Calculated properties

Rb2SnF6 in P-3m1, (10-10) surface, 10.7 Å film by DFT-LDA => VBM depth below vacuum 7.53 eV
Bi2InSbTe6 in Cm, free-standing 2D crystal, 1 monolayer by PBE+D3(BJ) (remark: doubtful) => VBM depth below vacuum 5.05 eV
Si2N2O in Cmc21, (010) surface, 5.5 Å film by PBE0@PBE => VBM depth below vacuum 7.67 eV
Al2NP in P3m1, (11-20) surface, 5.2 Å film by SCAN => VBM depth below vacuum 5.61 eV
bct C(101) in I4/mmm, d_slab = 4.3 Å, hydrogen termination by HSE => VBM depth below vacuum 4.31 eV
CdI2-type HfSe2, free-standing 2D crystal, 2L by r2SCAN+rVV10 => VBM depth below vacuum 5.80 eV
beta-GaSe in P63/mmc, sheet, 3 layers by r²SCAN => VBM depth below vacuum 5.59 eV; vs measured: GaSe (P-6m2): ionisation energy 5.4 eV (ultraviolet photoemission in ultrahigh vacuum)
CdZnS2(11-20) in P3m1, 5.9 Å thick film by HSE06+D3(BJ) => VBM depth below vacuum 6.76 eV